Computed values

r²SCAN+U gives ZnFeTiP₃O₁₂ (R3c, no. 161) a volume of 12 Å³/atom.
r²SCAN+rVV10, averaged at 300 K predicts that CdAsO₂Cl (P2₁/m, no. 11) has a mean hole mass of 1.86 mₑ.
r²SCAN+rVV10 gives Mo₂S₃ (molybdenum sesquisulfide) (P2₁/m, no. 11) (remark: the magnetic order is undecided) a largest atomic moment of 0.10 μB, a magnetisation of 0.02 T, a size of the spin polarisation at Fermi level of 31 % and a lead of parallel spins over the best other order of 3 meV per magnetic atom.
r²SCAN predicts that YIrGa₃ intermetallic (Pnma, no. 62) has a density of 8.74 g/cm³, an energy above competing phases of 58 meV/atom, a cohesive energy of 4.67 eV/atom and a states at Fermi level of 0.32 per eV per atom.
r²SCAN gives CaMgF₄ (calcium magnesium fluoride) (P2₁/c, no. 14) an electronic permittivity by r2SCAN of 2.07.
r²SCAN gives NaPrTe2 (Fd-3m) an electronic permittivity by r2SCAN of 6.92.
r²SCAN gives V_Sn⁰ in Nd₃Pd₅Sn₅ intermetallic (C2/m, no. 12) (remark: 4f moments left out) a change of the net moment by a vacancy of 0.00 μB.
r²SCAN predicts that Mg₂CdO₃ (magnesium cadmium oxide) (P3̄m1, no. 164) has a density of 5.46 g/cm³ and an energy above competing phases of 53 meV/atom.
HSE predicts that InZnAsTe (R3m, no. 160) has a complexity factor of the holes in HSE06 of 1.5, a hole mass in HSE06, in the lightest direction of 0.46 mₑ, a hole mass in HSE06, in the heaviest direction of 0.48 mₑ, a least vertical distance from the holes' band to the next, near its edge, in HSE06 of 0.02 eV, an assured complexity factor of the holes in HSE06 of 1.5 and an assured density-of-states mass of the holes in HSE06 of 0.63 mₑ.
r²SCAN gives Th₃InC₂ (thorium indium carbide) (P6₃/mmc, no. 194) a density of 9.80 g/cm³, an energy above competing phases of 2 meV/atom, a cohesive energy of 6.34 eV/atom and a states at Fermi level of 0.73 per eV per atom.
r²SCANh gives In₂₆RhN₂₇ (indium rhodium nitride) (F4̄3m, no. 216) a volume of 15 Å³/atom.
learned potential, on a structure that it relaxed and DFT didn't gives the (100) surface of BaPt₂Al intermetallic (Pmmn, no. 59) an adsorption energy of CO by a learned potential, on a structure that it relaxed and DFT didn't of -1.41 eV.
r²SCAN predicts that Tb2Fe3Al (R-3m) has a volume of 17 Å³/atom.
the study of a defect in DD-RSH-CAM (in r²SCAN's lattice) predicts that Ni on Al's site in BaAlBO4 (Cm) has a defect's donor level by DD-RSH-CAM, below the conduction-band bottom of 6.49 eV.
r²SCAN predicts that Ca₂Ta₂O₇ (calcium pyrotantalate) (P2₁, no. 4) has a volume of 13 Å³/atom. When Ca2Ta2O7 (Fd-3m) is measured, the volume is 12.67 Å³/atom (diffraction).
r²SCAN gives Sr₂Ir₂O₇ (strontium iridium oxide) (Fd3̄m, no. 227) (remark: the magnetic order is undecided) a net magnetic moment of 0.1 μB/atom.
an independent-particle absorption spectrum (r²SCAN, shifted to HSE06's gap) predicts that Sc₄Ti₃O₁₂ (scandium titanium oxide) (P1̄, no. 2) (gap: HSE06, wavelength: 589, thickness: 500) has a theoretical height of the onset of absorption above the band gap of 0.10 eV, a refractive index at 589 nm of 2.25 and a birefringence at 589 nm of 0.081.
r²SCAN0 predicts that Sr₂₆PbO₂₇ (strontium lead oxide) (Fm3̄m, no. 225) has a lowest optical vibration at Γ of 38 cm⁻¹ and a highest vibration at Γ, without the longitudinal shift of 461 cm⁻¹.
DD-RSH-CAM predicts that HgSnF₆ (mercury tin fluoride) (R3̄, no. 148) has a theoretical band gap by DD-RSH-CAM of 7.98 eV.
rev-vdW-DF2 gives TaPtTe5 (Cmcm) a net magnetic moment of 0.0 μB/atom.
HSE predicts that LaYTe₃ (lanthanum yttrium telluride) (Cmcm, no. 63) has a formation energy of -1.8 eV/atom.
r²SCAN0 predicts that Zr₇SrSbO₁₆ (P1, no. 1) has a volume of 13 Å³/atom.
band alignment in G0W0 (on r²SCAN's bands) gives the (010) surface of Al₃BN₄ (Cm, no. 8) (remark: the crystal distorts in a learned potential) an ionisation energy by G0W0 at the most stable face of 6.99 eV and an electron affinity by G0W0 of 1.01 eV.
r²SCAN gives TiCoNi₂ intermetallic (Cmcm, no. 63) a bulk modulus of 199 GPa.